Computed values

Within r²SCAN, cubic VRuFeIn [F-43m, cubic] (in the unit cell of TaRuFeIn) (remark: doubtful) is found to have a magnetic moment per atom of 0.4 μB/atom. Within r2SCAN+D3(BJ), ZrTaNbWS8 [Cm] is found to have an enthalpy of formation of -1.2 eV atom⁻¹. Within PBEsol, tetragonal V3Pd2Pt [P4/mmm, tetragonal] is found to have an average DOS within approximately ±0.2 eV of the Fermi level of 0.850 states/eV per atom, a VRH shear modulus G of 123.1 GPa, a modulus of elasticity (Hill average) of 314.8 GPa, a c11 of 486.8 GPa, a c12 of 64.06 GPa and a c13 of 163.9 GPa. orthorhombic Na2AgAuTe2 [Pmmn, orthorhombic] was studied in HSE03, where its computed band-gap energy equals 0.3 eV. Within GW (G0W0 from HSE06), cubic CSe2 (carbon diselenide) [Pa-3, cubic] is found to have a computed band-gap energy of 4.6 eV. Within r2SCAN+D4, triclinic CH3F2NOS [P-1, triclinic] (pressurized to 0.5 GPa) is found to have a cell volume per atom of 11 Å^3/atom. Within LDA, Ir4Al5 [P-1] (on the lattice of Ag4Al5) is found to have an average DOS within approximately ±0.2 eV of the Fermi level of 0.719 states/eV per atom. orthorhombic Cu2SnS3 (dicopper tin trisulfide) [Immm, orthorhombic] was studied in PBEsol, where its average DOS within approximately ±0.2 eV of the Fermi level equals 0.510 states/eV per atom, its VRH shear modulus G equals 38.19 GPa, its modulus of elasticity (Hill average) equals 101.5 GPa, its Poisson's ratio (Voigt–Reuss–Hill average) equals 0.328, its longitudinal sound speed in the polycrystalline material equals 5.082 km s⁻¹ and its transverse sound velocity v_t of the polycrystalline aggregate equals 2.570 km s⁻¹. In the lab, Cu2SnS3 (high-temperature cubic, F-43m) shows a longitudinal speed of sound of 4.95 km/s (polycrystal, ultrasonic). rhombohedral In5Ga2Sb7 [R3m, rhombohedral] was studied in PBEsol, where its lowest optical-branch frequency at the BZ center (negative for an imaginary mode) equals 20.21 cm-1. Within r²SCAN, orthorhombic TiV2NbO8 [C222, orthorhombic] is found to have an average DOS within approximately ±0.4 eV of the Fermi level of 0.431 states/eV per atom, a spin polarization P close to the Fermi level of 98.13 % and a highest spin moment of any atom of 1.478 μB. orthorhombic FePt2Co [Pmmm, orthorhombic] was studied in PBEsol+DMFT, where its largest screened d-shell local moment in the paramagnetic phase equals 2.564 μB and its largest instantaneous d-electron local moment equals 2.809 μB. Within WC, tetragonal HfCrPd6 [P4/mmm, tetragonal] is found to have an average DOS within approximately ±0.2 eV of the Fermi level of 0.896 states/eV per atom, a spin polarization P close to the Fermi level of 64.85 % and a highest spin moment of any atom of 2.961 μB. tetragonal ScCr2Ge2 [I4/mmm, tetragonal] was studied in PBEsol, where its mass density equals 6.278 g/cc, its average distance from each atom to its closest neighbor equals 2.520 Å, its unit-cell parameter a equals 3.782 Å, its unit-cell edge length c equals 10.88 Å and its ⟨d⟩ from the Sc site to its 16 NNs equals 3.123 Å. trigonal ordered Ga0.5Al0.5As [P3m1, trigonal] was studied in evGW0@PBEsol, where its computed smallest valence-to-conduction band gap at the same k-point equals 1.723 eV. Within PET-OMat-S (machine-learned potential), cubic Sr2VGeO6 [Fm-3m, cubic] (shear strain of +1.5% between the [001] and [110] directions) is found to have a strain energy E_s of 0.936 meV atom⁻¹ and a shear stress of 1.702 GPa. monoclinic Cu3AgZn2Si2S8 [C2, monoclinic] was studied in PET-OMAD-S (machine-learned potential), where its VRH shear modulus G equals 31.66 GPa, its modulus of elasticity (Hill average) equals 84.39 GPa, its Poisson's ratio (Voigt–Reuss–Hill average) equals 0.333, its longitudinal sound speed in the polycrystalline material equals 5.458 km s⁻¹, its transverse sound velocity v_t of the polycrystalline aggregate equals 2.734 km s⁻¹ and its θ_D from the mean sound velocity equals 347.2 K. trigonal V4Mo3Ru2 [P-3m1, trigonal] (pressurized to 4 GPa) was studied in M06-SX, where its computed band-gap energy equals 0.0 eV. triclinic C6H6In2F2O4 [P-1, triclinic] (pressurized to 1 GPa) was studied in HSE06+BSE, where its binding energy of the lowest Q = 0 exciton equals 1.131 eV, its photon energy of the first optically allowed exciton resonance equals 3.247 eV and its n_BSE(589 nm) equals 1.954. tetragonal SnBr2 (tin(II) bromide) [P42/mnm, tetragonal] was studied in HSE06, where its computed smallest valence-to-conduction band gap at the same k-point equals 2.336 eV. Measurements on SnBr2 (Pnma) find a band gap of 3.4 eV. Within PET-MAD-S 1.6 (machine-learned potential), tetragonal YZnSn2 [P4/nmm, tetragonal] is found to have a cell volume per atom of 23 Å^3/atom. Within PBEsol, orthorhombic AgCuS (silver copper sulfide) [Cmcm, orthorhombic] is found to have a cell volume per atom of 18 Å^3/atom. When it is measured, the volume is 18.00 Å³/atom (diffraction). tetragonal Mo3B2 [P4/mbm, tetragonal] was studied in r2SCAN+rVV10, where its cell volume per atom equals 11 Å^3/atom. Within r²SCAN, orthorhombic ordered Hf2Te0.5S0.5 [Amm2, orthorhombic] is found to have a mass density of 11.25 g/cc, an average distance from each atom to its closest neighbor of 2.758 Å, a unit-cell parameter a of 12.31 Å, a b lattice parameter of 6.955 Å and a unit-cell edge length c of 12.05 Å. TiNb2WCo2 [I4mm] (+3% biaxial strain in the (001) plane, other dimensions held) was studied in SevenNet-0 (machine-learned potential), where its strain energy E_s equals 31.35 meV atom⁻¹ and its average in-plane stress (tensile positive) equals 10.46 GPa. Within HSE12s, monoclinic Ti2V6C4AsP3 [Cm, monoclinic] is found to have a computed band-gap energy of 0.0 eV. YFe2Sn2 [I4/mmm] was studied in PBEsol, where its magnetic moment per atom equals 1.0 μB/atom. HgZrF6 [P-31c] was studied in SevenNet-l3i5 (machine-learned potential) (remark: without LO-TO splitting), where its ω_max(Γ) equals 614 cm-1. Within LDA, cubic CTe2 (carbon ditelluride) [Pa-3, cubic] is found to have a conduction-band effective mass of 1.22 mₑ. Within MN12-SX, triclinic C4H8N3O4P [P1, triclinic] (pressurized to 3 GPa) is found to have a computed smallest valence-to-conduction band gap at the same k-point of 4.553 eV. rhombohedral KSmO2 [R-3m, rhombohedral] (under uniaxial strain of +2.25% in the [11-20] direction) was studied in HSE06, where its highest spin moment of any atom equals 4.915 μB. Within MACE-MPA-0 (machine-learned potential), rhombohedral Zn3In2Se6 [R3, rhombohedral] (under uniaxial strain of +2.25% in the [11-20] direction) is found to have a cell volume per atom of 27 Å^3/atom. Within SG4, rhombohedral RuNi2Si4 [R-3m, rhombohedral] is found to have an average DOS within approximately ±0.2 eV of the Fermi level of 0.462 states/eV per atom.